compound & space group & case & method & remark & result & expt. \\
\hline
platinum ditelluride & Pnnm & - & PBEsol & - & average DOS within approximately ±0.2 eV of the Fermi level 0.611 states/eV per atom; orientationally averaged unscreened plasma frequency 3.734 eV; ρ × λ (directional average) 18.26 10⁻¹⁶ Ω m² & PtTe2 (P-3m1): plasma energy 3.43 eV (in the basal plane, at 10 K, from infrared reflectivity, on a single crystal) \\
TaTiFe$_4$ & F$\bar{4}$3m & in the HfTiFe$_4$ lattice & AM05 & - & average DOS within approximately ±0.2 eV of the Fermi level 1.251 states/eV per atom; spin polarisation of the electronic states near the Fermi level -29.82 %; maximum site-projected spin moment 1.634 μ_B & - \\
Ag2Al7 & P-31m & - & MS-B86bl & doubtful & average DOS within approximately ±0.2 eV of the Fermi level 0.304 states/eV per atom & - \\
Heusler MnCo$_2$Si & - & -1% biaxial strain parallel to (001) & PBEsol & - & average DOS within approximately ±0.2 eV of the Fermi level 0.306 states/eV per atom; mean magnitude of the group velocity on the Fermi surface 5.067 10⁵ m/s; spin polarisation of the electronic states near the Fermi level 96.33 %; maximum site-projected spin moment 2.903 μ_B; strain-induced change in total energy 2.093 meV atom⁻¹; mean in-plane stress (negative in compression) -3.216 GPa & unstrained MnCo2Si (L21, Fm-3m): ordered moment 3.6 μB (for Mn) \\